Simulation summary

| Formula | Space group | Method | Average volume per atom [A^3/atom] | observed |
|---|---|---|---|---|
| CsYHgSe3 | Cmcm | BEEF-vdW | 33.5 | volume = 30.65 Å³/atom (153 K, diffraction) |
| YbIn3 | Pm-3m | B3LYP | 27.6 | volume = 24.51 Å³/atom (diffraction) |